Calculated properties

orthorhombic La₂Zn₃In₅ [Ibam, #72] by r2SCAN meta-GGA → ρλ along the worst axis 36.2 ×10⁻¹⁶ Ω m²
trigonal CaAgCrF₆ [P-31c, #163] by r²SCAN+U → Pugh's ratio B/G 3.27, longitudinal sound velocity 4.13 km/s, transverse speed of sound 1.93 km/s, average elastic wave velocity v_m 2.17 km/s, Debye temperature θ_D 265 K, minimal lattice thermal conductivity (k_min) 0.75 W/mK
ScCo3Si7 [R-3c] by r2SCAN meta-GGA → Co quadrupolar coupling magnitude 49.4 MHz, frequency of the uppermost Co NQR line 10.4 MHz
triclinic C₁₇H₁₄BrMnN₂O₄S [P-1, #2] by r²SCAN+rVV10 → 2p orbital population per C atom (occupied states) 2.6, normalized first moment of the occupied C 2p projected density of states about the VBM -5.56 eV, 2p orbital population per O atom (occupied states) 4.3, normalized first moment of the occupied O 2p projected density of states about the VBM -6.09 eV, 3p orbital population per S atom (occupied states) 3.9, normalized first moment of the occupied S 3p projected density of states about the VBM -2.86 eV
cubic rubidium fluoride (RbF) [Pm-3m, #221] by r2SCAN meta-GGA → mean atomic volume 19 Å^3/atom [measured: RbF (Fm-3m): volume 22.43 Å³/atom (diffraction)]
LaAu8Al4 [I4/mmm] by r2SCAN meta-GGA → ε_2 at 3 eV excluding the intraband (Drude) term 9.2, ε_2 at 5 eV excluding the intraband (Drude) term 6.2
trigonal Ti₃Au₄Al₂ [P-3m1, #164] by r2SCAN meta-GGA → volume-normalized absorption cross section of a small nanosphere in water (400–700 nm) 14 μm²/μm³, volume-normalized absorption cross section of a small nanosphere in water (700–1350 nm) 4.7 μm²/μm³
trigonal TlFeTeO₆ [P-31c, #163] by r²SCAN+U → magnitude of the Fe spin magnetic moment with spin-orbit coupling 4.00 μ_B